Simulation summary

DFT-r2SCAN run on GaInNAs (R3m, no. 160), +1.2% equibiaxial strain in (0001) finished: volume per atom = 19 Å3/atom
DFT-PBE run on Nb₈AsP₇ (C2, no. 5), +0.75% equibiaxial strain in (001) finished: volume per atom = 16 Å3/atom
DFT-PBEsol run on Pd₂Mn (Pnma, no. 62), +1% equibiaxial strain in (001) finished: volume per atom = 14 Å3/atom
DFT-PBEsol run on SnAsGe2 (Pmm2), at 4 GPa finished: volume per atom = 20 Å3/atom
DFT-r2SCAN run on PtRu (R3̄m, no. 166), +0.5% equibiaxial strain in (0001) finished: volume per atom = 15 Å3/atom
DFT-PBE run on In₃P₂As (Cm, no. 8), -1% equibiaxial strain in (001) finished: volume per atom = 27 Å3/atom
DFT-PBEsol run on Zr₂SrBaO₆ (P4/mmm, no. 123) finished: volume per atom = 14 Å3/atom
SevenNet-l3i5 (machine-learned potential) run on rocksalt AgBr (Fm3̄m, no. 225) finished: volume per atom = 25 Å3/atom [expt.: volume 24.04 Å³/atom (diffraction)]
DFT (LDA) run on PtIrSi₂ (P2₁/m, no. 11), +1% equibiaxial strain in (010) finished: volume per atom = 14 Å3/atom
DFT-r2SCAN run on Cd₂KRbF₆ (Fm3̄m, no. 225) finished: volume per atom = 17 Å3/atom
PET-MAD-S 1.6 (machine-learned potential) run on NbTaC₂ (P6̄, no. 174), at 2 gigapascals finished: volume per atom = 12 Å3/atom
vdW-DF-cx run on TiPbSb₂ (R3m, no. 160), -2.4% strain applied along the [0001] axis finished: volume per atom = 36 Å3/atom
SevenNet-0+D3(BJ) (machine-learned potential) run on CaBaHfZrO6 (Pm), +2% uniaxial strain along [100] finished: volume per atom = 14 Å3/atom
r2SCAN+rVV10 run on SnNi₂Au (Fm3̄m, no. 225) finished: volume per atom = 14 Å3/atom
DFT-PBEsol run on FeBaSTe (Pmm2, no. 25) finished: volume per atom = 26 Å3/atom
DFT-PBEsol run on SnGaTi₆ (P6̄m2, no. 187) finished: volume per atom = 17 Å3/atom
PBE+D3(BJ) run on MgSn3O4 (P4mm) finished: volume per atom = 17 Å3/atom
MACE-MPA-0+D3(BJ) (machine-learned potential) run on BAl3As4 (Pm) finished: volume per atom = 20 Å3/atom
PET-OMat-S (machine-learned potential) run on L12 Au₃Pd (Pm3̄m, no. 221), -3% strain applied along the [001] axis finished: volume per atom = 17 Å3/atom
DFT-PBE run on InGaO3 (R32), -0.75% biaxial strain in the (10-10) plane finished: volume per atom = 12 Å3/atom [expt.: unstrained InGaO3 (P63/mmc): volume 11.42 Å³/atom (diffraction)]
DFT-PBEsol run on CuPbBaO₃ (Imm2, no. 44), at 2.5 gigapascals finished: volume per atom = 16 Å3/atom
DFT (LDA) run on BaPbZr2O6 (Amm2) finished: volume per atom = 14 Å3/atom
DFT-PBE run on cubic perovskite ZrBaO₃ finished: volume per atom = 15 Å3/atom [expt.: volume 14.73 Å³/atom (diffraction)]
MACE-MPA-0 (machine-learned potential) run on NbTaNaKO₆ (Pmmm, no. 47), -2.4% equibiaxial strain in (100) finished: volume per atom = 12 Å3/atom
DFT-PBE run on HfTiC₂ (P6₃mc, no. 186) finished: volume per atom = 14 Å3/atom
PBE+D3(BJ) run on Ta2PbS6 (C2/m) finished: volume per atom = 20 Å3/atom
SevenNet-l3i5+D3(BJ) (machine-learned potential) run on SnRbCsF₆ (P3m1, no. 156) finished: volume per atom = 19 Å3/atom
optB88-vdW run on InGaS2 (P-6m2) finished: volume per atom = 25 Å3/atom
DFT-PBEsol run on AlGa₂P₂Sb (P3m1, no. 156) finished: volume per atom = 23 Å3/atom
r2SCAN+SOC run on InAuLi₂ (F4̄3m, no. 216), at 5 gigapascals finished: volume per atom = 16 Å3/atom [expt.: InAuLi2 (F-43m) at ambient pressure: volume 16.90 Å³/atom (diffraction)]
PET-OMat-S (machine-learned potential) run on wurtzite SiC finished: volume per atom = 11 Å3/atom [expt.: volume 10.34 Å³/atom (diffraction)]
DFT (LDA) run on marcasite FeS₂ (Pnnm, no. 58), +1.6% strain applied along the [001] axis finished: volume per atom = 13 Å3/atom [expt.: unstrained FeS2 (Pnnm): volume 13.61 Å³/atom (diffraction)]